In experiments on Bi2PbTe4 (R-3m), a = 4.44 Å (powder X-ray diffraction) and the density is 7.93 g/cm³ (trigonal, X-ray density). Within rev-vdW-DF2, rucklidgeite (Bi2PbTe4) in R-3m is found to have a lattice constant a of 4.471 Å, a lattice constant c of 42.14 Å, a density of 7.755 g/cm³, a mean distance to the nearest neighbour of 3.154 Å and a mean spacing of the layers of 14.05 Å. The W(Nb) defect (site 2 of 2) in N4NbTa2V in P3m1 (x_W = 16.7%) was studied in PBEsol, where its lattice constant a equals 2.906 Å, its lattice constant c equals 21.74 Å, its mean distance from the doped site to its 6 nearest neighbours equals 2.148 Å and its change in volume per atom equals -0.217 %. Within PBEsol, Al4PdZn in R-3m is found to have a lattice constant a of 4.158 Å and a lattice constant c of 20.57 Å. Within r2SCAN, the Sc(Mg) defect in C15 MgZn2 in Fd-3m (substitution level 1/8) is found to have a lattice constant a of 7.289 Å, a mean distance from the doped site to its 16 nearest neighbours of 3.038 Å and a change in volume per atom of 0.651 %. The C(N) defect in germanium nitride in I-43d (substitution level 1/16) was studied in PBEsol, where its lattice constant a equals 6.832 Å, its mean distance from the doped site to its 3 nearest neighbours equals 1.900 Å and its change in volume per atom equals 1.037 %. Sc substituting for Y in M-YTaO4 in C2/c (1 in 4) was studied in PBE, where its lattice constant a equals 6.968 Å, its lattice constant b equals 10.98 Å, its lattice constant c equals 5.063 Å, its mean distance from the doped site to its 8 nearest neighbours equals 2.304 Å and its change in volume per atom equals -2.497 %. As measured, Mg2Sr (P63/mmc) has a = 6.439, c = 10.494 Å (MgZn2 type (C14)). C14 Mg2Sr was studied in PBEsol, where its lattice constant a equals 6.416 Å, its lattice constant c equals 10.25 Å, its density equals 2.477 g/cm³, its mean distance to the nearest neighbour equals 3.336 Å and its mean distance from Sr to its 16 nearest neighbours equals 3.775 Å. Measurements on PtCu (hongshiite, R-3m) find a density of 15.75 g/cm³. PtCu in R-3m was studied in LDA, where its lattice constant a equals 2.667 Å, its lattice constant c equals 25.41 Å, its density equals 16.46 g/cm³, its mean distance to the nearest neighbour equals 2.521 Å and its shortest distance between two atoms equals 2.446 Å. Within PBE, As2In4PSb in Amm2 is found to have a lattice constant a of 4.413 Å, a lattice constant b of 8.854 Å and a lattice constant c of 12.48 Å. BiNaY in I4/mmm was studied in PBE, where its lattice constant a equals 4.487 Å and its lattice constant c equals 17.60 Å. AsIn3PSb in Cm was studied in r2SCAN, where its lattice constant a equals 14.51 Å, its lattice constant b equals 4.376 Å, its lattice constant c equals 6.180 Å, its density equals 5.353 g/cm³, its mean distance to the nearest neighbour equals 2.622 Å and its β of the conventional cell equals 115.2 °. As measured, unstrained C (hexagonal, P63/mmc) has a = 2.461, c = 6.701 Å (293 K). hexagonal graphite (carbon) (with +3% equibiaxial strain applied parallel to (0001)) was studied in rVV10, where its lattice constant a equals 2.544 Å and its lattice constant c equals 6.775 Å. Mg substituting for Zn (site 1 of 5) in Cd3Zn5S8 in P3m1 (1 in 15) was studied in PBEsol, where its lattice constant a equals 3.907 Å, its lattice constant c equals 25.86 Å, its mean distance from the doped site to its 4 nearest neighbours equals 2.448 Å and its change in volume per atom equals 0.676 %. Within PBE+D3(BJ), the Bi(Sn) defect in Se3SnTeZr in P3m1 (substitution level 1/4) is found to have a lattice constant a of 3.852 Å, a lattice constant c of 12.36 Å, a mean distance from the doped site to its 6 nearest neighbours of 2.856 Å and a change in volume per atom of 1.529 %. A free-standing 2D crystal of GaInSe2 was studied in PBEsol, where its lattice constant a equals 3.865 Å and its height between the outermost atoms equals 5.092 Å. Ge2HfO8Zr in I-4 was studied in PBEsol, where its lattice constant a equals 4.871 Å and its lattice constant c equals 10.50 Å. Within PBEsol, Mn substituting for Hf in C15 HfZn2 in Fd-3m (1 in 8) is found to have a lattice constant a of 7.167 Å, a mean distance from the doped site to its 16 nearest neighbours of 2.952 Å and a change in volume per atom of -2.827 %. Within LDA, Pb substituting for Al (next to 1 Ga and 3 Se) in a sheet of Al2InGaTeSe3 (1 in 8) is found to have a lattice constant a of 3.879 Å, a lattice constant b of 6.691 Å, a height between the outermost atoms of 5.298 Å, a mean distance from the doped site to its 4 nearest neighbours of 2.782 Å and a change in area per atom of 1.804 %. The Al(Si) defect (site 3 of 4) in GeSi4Sn3 in R3m (x_Al = 6.25%) was studied in PBEsol, where its lattice constant a equals 4.157 Å, its lattice constant c equals 41.14 Å, its mean distance from the doped site to its 4 nearest neighbours equals 2.610 Å and its change in volume per atom equals 0.487 %. The F(O) defect (next to 2 Ta and 1 W) in O4TaW in P-421m (substitution level 1/16) was studied in r2SCAN, where its lattice constant a equals 4.942 Å, its lattice constant c equals 5.686 Å, its mean distance from the doped site to its 3 nearest neighbours equals 2.228 Å and its change in volume per atom equals 1.042 %. When TiSb2 (I4/mcm) is measured, a = 6.654, c = 5.806 Å (C16). TiSb2 in I4/mcm was studied in r2SCAN, where its lattice constant a equals 6.700 Å and its lattice constant c equals 5.801 Å. Au substituting for Mg in Ca2Mg3In in R-3m (1 in 12) was studied in PBEsol, where its lattice constant a equals 5.973 Å, its lattice constant c equals 15.02 Å, its mean distance from the doped site to its 6 nearest neighbours equals 2.909 Å and its change in volume per atom equals -2.591 %. wurtzite GeSi in P63mc was studied in r2SCAN, where its lattice constant a equals 3.904 Å, its lattice constant c equals 6.453 Å, its density equals 3.928 g/cm³, its mean distance to the nearest neighbour equals 2.396 Å and its shortest distance between two atoms other than H equals 2.396 Å. Within r2SCAN, the In(Cd) defect in CdMg2O4Zn in Amm2 (substitution level 1/4) is found to have a lattice constant a of 3.337 Å, a lattice constant b of 7.890 Å, a lattice constant c of 8.197 Å, a mean distance from the doped site to its 4 nearest neighbours of 2.077 Å and a change in volume per atom of 0.390 %. The Fe(Mn) defect in manganese sulfide in R-3m (substitution level 1/14) was studied in PBE, where its lattice constant a equals 3.624 Å, its lattice constant c equals 8.824 Å, its mean distance from the doped site to its 6 nearest neighbours equals 2.521 Å and its change in volume per atom equals -0.831 %. Within PBEsol, the Al(Si) defect (site 1 of 8) in Si2Sn in P3m1 (x_Al = 4.17%) is found to have a lattice constant a of 4.104 Å, a lattice constant c of 20.25 Å, a mean distance from the doped site to its 4 nearest neighbours of 2.555 Å and a change in volume per atom of 0.423 %. The In(Sn) defect in Se6Sn2Ti in P-3m1 (x_In = 25%) was studied in r²SCAN+D3(BJ), where its lattice constant a equals 3.734 Å, its lattice constant c equals 18.40 Å, its mean distance from the doped site to its 6 nearest neighbours equals 2.721 Å and its change in volume per atom equals -0.968 %. Experimentally, Sb (R-3m) has a = 4.31, c = 11.279 Å (arsenic structure, 299 K, X-ray diffraction). rhombohedral Sb in R-3m was studied in PBE, where its lattice constant a equals 4.379 Å and its lattice constant c equals 11.48 Å. As measured, LaCrGe3 (P63/mmc) has a = 6.176, c = 5.745 Å (295 K, neutron powder diffraction). Within PBEsol, LaCrGe3 in P63/mmc is found to have a lattice constant a of 6.126 Å and a lattice constant c of 5.651 Å. The Se(Sb) defect (site 3 of 5) in Al3AsGa3Sb5 in P1 (substitution level 1/10) was studied in LDA, where its lattice constant a equals 4.267 Å, its lattice constant b equals 7.325 Å, its lattice constant c equals 11.16 Å, its mean distance from the doped site to its 4 nearest neighbours equals 2.581 Å and its change in volume per atom equals -0.891 %. Experiment gives MnNi3 (Pm-3m) a = 3.59 Å (295 K). Within PBEsol, L12 MnNi3 is found to have a lattice constant a of 3.504 Å, a density of 8.913 g/cm³, a mean distance to the nearest neighbour of 2.478 Å and a shortest distance between two atoms of 2.478 Å. As measured, CdMg3 (P63/mmc) has a = 6.306, c = 5.08 Å (DO19). Within PBEsol, D019 CdMg3 is found to have a lattice constant a of 6.243 Å, a lattice constant c of 5.006 Å, a density of 3.643 g/cm³, a mean distance to the nearest neighbour of 3.073 Å and a shortest distance between two atoms of 3.073 Å.